Computed values

WC predicts that tetragonal HfAlC₂ [#123] has a calculated band gap of 0.00 eV.

PET-OMat-S (machine-learned potential) gives Cs4TlICl4 [I4/m] a S-wave velocity of the polycrystalline material of 1.220 km s⁻¹ and a θD from the mean sound velocity of 113.8 K.

hybrid DFT (HSE06) gives Ag2Te2Se [C2/m] (+3.6% shear strain between [100] and [010]) a lowest optical-branch frequency at the BZ center (negative for an imaginary mode) of 38.03 cm^-1.

DFT (PBEsol) predicts that monoclinic Cs₂Ga₂As₂O [#12] (remark: doubtful) has a harmonic mean of the directional hole effective masses of 0.454 m0.

GFN1-xTB (tight binding) gives trigonal NbTi₅C₆ [#164] (+3% uniaxial strain parallel to [0001]) a strain energy of 8.784 meV per atom and a uniaxial tensile stress (negative in compression) of 10.04 GPa.

hybrid DFT (HSE06) predicts that trigonal LaPbSbO₆ [#149] (+1% biaxial strain parallel to (112̄0)) has a calculated Eg (direct) of 3.770 eV.

DFT (PBEsol) predicts that rhombohedral InGa₂B₂As₅ [#160] (external pressure of 3 GPa) has a lowest optical-branch frequency at the BZ center (negative for an imaginary mode) of 26.26 cm^-1.

DFT (PBEsol) predicts that orthorhombic Ga₆AlAsSb₆ [#44] has a Hill shear modulus of 32.35 GPa, a Young's modulus (Voigt–Reuss–Hill average) of 80.92 GPa, a Hill-averaged Poisson ratio of 0.251, an empirically estimated Vickers hardness of 4.885 GPa and a longitudinal sound speed in the polycrystalline material of 4.260 km s⁻¹.

hybrid DFT (HSE06) gives rhombohedral V₂Ta₃ [#166] a formation energy per atom of 0.01 eV per atom.

DFT (PBEsol) predicts that monoclinic NbRh [#10] (external pressure of 9 GPa) has a volume per atom of 14.8 Å3/atom. In experiments on NbRh (P4/mmm) at ambient pressure, the volume is 15.38 Å³/atom (diffraction).

hybrid DFT (HSE06) gives L12 Pt₃Ag [#221] (+0.8% uniaxial strain parallel to [001]) (remark: without LO-TO splitting) a highest Γ-point phonon frequency of 202 cm^-1.

DFT (PBEsol) gives tetragonal MoAu₂Cu [#99] a formation energy per atom of 0.12 eV per atom.